First-principles data

compound  symmetry  system  functional  remark  result  expt.
pyrite-type GeN$_{2}$  Pa-3, No. 205  -3% uniaxial strain along [111], other dimensions held  PBEsol  -  theoretical band gap 2.65 eV  -
Na$_{2}$CO$_{3}$  P2$_{1}$/m, No. 11  -  HSE06  -  theoretical band gap 5.66 eV  -
HfAl$_{3}$C$_{2}$N$_{2}$  C2/m, No. 12  -  PET-OMat-S (machine-learned potential)  -  formation energy -0.43 eV per atom  -
Co2CuPtPd2Si6  Pm  -  MACE-MPA-0 (machine-learned potential)  without LO-TO splitting  highest zone-center phonon 395 cm⁻¹  -
SrAg2IrF8  P2/m  on the lattice of BaAg2IrF8  r2SCAN  -  density of states within about 0.4 eV of the Fermi level 0.370 states/eV per atom; spin polarisation near the Fermi level -55.15 %; largest spin moment on one atom 0.591 μB  -
Nb$_{2}$GaC  R3m, No. 160  -  RPA@r2SCAN  -  formation energy -0.61 eV per atom  -
Au$_{4}$CuSn$_{4}$  I-42m, No. 121  -  PBEsol  -  density of states within about 0.2 eV of the Fermi level 0.437 states/eV per atom  -
Pb$_{2}$SbTe$_{2}$Se  Pm, No. 6  -  rVV10  without LO-TO splitting  highest zone-center phonon 161 cm⁻¹  -
C$_{5}$H$_{6}$IN$_{3}$O$_{2}$  P2$_{1}$2$_{1}$2$_{1}$, No. 19  at 2 GPa  MN12-SX  -  theoretical smallest direct gap 2.506 eV  C5H6IN3O2 (P212121) at ambient pressure: optical gap = 2.53 eV (UV-Vis transmission cutoff)
Hf$_{2}$Rh  I4/mmm, No. 139  on the lattice of Ti2Rh  r2SCAN  -  density of states within about 0.2 eV of the Fermi level 0.495 states/eV per atom; mean Fermi velocity 4.606 10⁵ m/s  -
Ru$_{4}$Ni$_{5}$  I4/mmm, No. 139  -  LDA  -  density of states within about 0.2 eV of the Fermi level 1.500 states/eV per atom  -
C15 ZrCo$_{2}$  Fd-3m, No. 227  +0.5% biaxial strain in the (001) plane  HSE12  -  volume 13.2 Å³ per atom  unstrained ZrCo2 (Fd-3m): volume = 13.89 Å³/atom (diffraction)